First-principles data

With PBE, we obtain for RuNiGeSi [Pm] (-1% biaxial strain in the (001) plane) a longest Si–neighbour distance in the first coordination sphere of 2.699 Å and a lattice strain perpendicular to the (001) planes of 0.877 %.
Calculations on Mg3CdZn4O8 [Pm] (at 6 GPa) with PBE yield a calculated band gap E_g of 1.50 eV.
With LDA, we obtain for Mo4Se3Te5 [Pm] (-2% biaxial strain in the (001) plane) (remark: doubtful) an average electron effective mass of 0.47 m_0.
Calculations on rock-salt ZrN [Fm-3m] with LDA yield a density of states N(E) averaged over approximately E_F ± 0.2 eV of 0.316 states/eV per atom, a Fermi velocity averaged over the Fermi surface of 10.68 10⁵ m/s, a Hill shear modulus of 167.4 GPa, an E_Hill of 418.6 GPa, an elastic stiffness c11 of 619.7 GPa and an elastic stiffness c12 of 109.7 GPa. Measurements on it find a shear modulus of 157 GPa (cubic rocksalt), a Young's modulus of 392 GPa (polycrystal, sound velocity), a C11 of 471 GPa (295 K, neutron scattering) and a C12 of 88 GPa (rock salt).
With PBEsol, we obtain for Sr2HfTiO6 [P4/mmm, no. 123] (at 3 GPa) a cell volume per atom of 12.6 Å³/atom.
With PBE, we obtain for CrTiZrN3 [Imm2, no. 44] (+1% biaxial strain in the (001) plane) a unit-cell parameter a of 3.105 Å, a b-axis length of 4.440 Å, a unit-cell parameter c of 9.090 Å, a density of 6.177 g/cm³, an average nearest-neighbour interatomic distance of 2.120 Å and a shortest Cr nearest-neighbour distance of 2.082 Å.
With PBE, we obtain for 4H-SiC [P6_3mc, no. 186] (started as P63mc) (remark: doubtful: it includes the strain energy of another functional's geometry) a formation energy per atom of -0.24 eV/atom. In experiments on it, the formation enthalpy is -66.6 kJ/mol (4H).
With PBEsol, we obtain for WN [P6_3mc, no. 186] (+4.5% biaxial strain in the (0001) plane, other dimensions held) an average nearest-neighbour interatomic distance of 2.022 Å, a shortest N nearest-neighbour distance of 2.022 Å and a longest N–neighbour distance in the first coordination sphere of 2.106 Å.
With MACE-MPA-0 (machine-learned potential), we obtain for a 2D form of IrO2 (+1% biaxial strain in its plane) a minimum optical phonon frequency ω_min at the Γ point (imaginary modes negative) of 379.2 cm-1.
Calculations on TiNiCo2Si2 [P2_1/c, no. 14] (+1.2% shear strain between [100] and [010]) with PBEsol yield a calculated band gap E_g of 0.00 eV.
With PET-OMat-S (machine-learned potential), we obtain for ordered ZnSe0.5Te0.5 [P3m1, no. 156] a minimum optical phonon frequency ω_min at the Γ point (imaginary modes negative) of 42.79 cm-1.
Calculations on Ti3W4 [Fmmm, no. 69] with PBE yield a longest Ti–neighbour distance in the first coordination sphere of 3.369 Å.
Calculations on ordered Ta0.2Nb0.8 [Fmmm, no. 69] with PBEsol yield a density of states N(E) averaged over approximately E_F ± 0.2 eV of 1.483 states/eV per atom.
With PBEsol, we obtain for Pt6Si5 [P2_1/m, no. 11] (-2% uniaxial strain along [010]) a density of states N(E) averaged over approximately E_F ± 0.4 eV of 0.158 states/eV per atom, an energy difference ΔE with respect to the unstrained lattice of 2.638 meV atom⁻¹ and an axial stress under uniaxial loading (tensile positive) of -2.800 GPa.
Calculations on WMo3S7Se [P3m1] (-3% uniaxial strain along [1-100]) with PBE+D3(BJ) yield an energy difference ΔE with respect to the unstrained lattice of 11.70 meV atom⁻¹ and an axial stress under uniaxial loading (tensile positive) of -7.083 GPa.
Calculations on rock-salt TiN [Fm-3m] (+3.6% biaxial strain in the (001) plane, other dimensions held) with PBE yield a minimum optical phonon frequency ω_min at the Γ point (imaginary modes negative) of 397.9 cm-1.
With PBE, we obtain for Ga [Cmce] (remark: without LO-TO splitting) a highest Γ-point phonon frequency of 219 cm-1. Experiment gives it a highest zone-centre phonon of 246 cm⁻¹ (Raman scattering).
With PET-MAD-S 1.6 (machine-learned potential), we obtain for NbAs [P6_3mc, no. 186] (remark: doubtful: it relaxed to a cell whose proportions differ from the given one's by over 8%) an energy relative to the I41md phase of 823.0 meV atom⁻¹.
Calculations on a sheet of Sb2SeTe2 (+0.5% biaxial strain in its plane) with revPBE (remark: doubtful) yield an E_vac − E_CBM of 4.23 eV.
With PBE, we obtain for NiCuAl2 [Imm2, no. 44] a density of states N(E) averaged over approximately E_F ± 0.2 eV of 0.381 states/eV per atom and a Fermi velocity averaged over the Fermi surface of 6.653 10⁵ m/s.
With PBEsol, we obtain for Cd3Zn2Se5 [R3m] (+1.5% biaxial strain in the (11-20) plane) a cell volume per atom of 26.2 Å³/atom.
Calculations on EuPt4In2Al2 [P63/mmc] with PBE+U yield a calculated E_g sampled on the k-grid (possibly larger than the full-zone gap, set to 0 when less than 0.1 eV) of 0.00 eV.
With PBEsol, we obtain for hcp Os (at 2.5 GPa) a cell volume per atom of 13.8 Å³/atom. In the lab, Os (P63/mmc) at ambient pressure shows a volume of 13.99 Å³/atom (diffraction).
Calculations on La2SiGe [Pmn21] with SevenNet-l3i5 (machine-learned potential) (remark: without LO-TO splitting) yield a highest Γ-point phonon frequency of 210 cm-1.
With GFN1-xTB (tight binding), we obtain for Si3GeSn2 [Imm2, no. 44] (-1% uniaxial strain along [010]) a cell volume per atom of 25.4 Å³/atom.
With PBE, we obtain for Ba4HfO6 [R-3c] (-0.5% biaxial strain in the (0001) plane) an energy difference ΔE with respect to the unstrained lattice of 0.532 meV atom⁻¹ and a mean in-plane stress (negative in compression) of -0.788 GPa.
With WC, we obtain for SnSi3C2Ge2 [P3m1, no. 156] a density of states N(E) averaged over approximately E_F ± 0.2 eV of 0.205 states/eV per atom.
Calculations on Ga4Al3N7 [R3m, no. 160] with PBEsol yield a hole effective mass (harmonic mean over directions) of 0.614 m_0.
Calculations on Pt7PdGeSi7 [Pm, no. 6] with PBE yield a calculated band gap E_g of 0.00 eV.
With RPBE, we obtain for InGaAlP3 [P3m1, no. 156] a cell volume per atom of 23.4 Å³/atom.
Calculations on TaW [Cmmm, no. 65] with rev-vdW-DF2 yield a bulk modulus B_0 of 251 GPa.
Calculations on CdZnSeTe [R3m, no. 160] (+1.2% biaxial strain in the (10-10) plane) with LDA (remark: without LO-TO splitting) yield a highest Γ-point phonon frequency of 186 cm-1.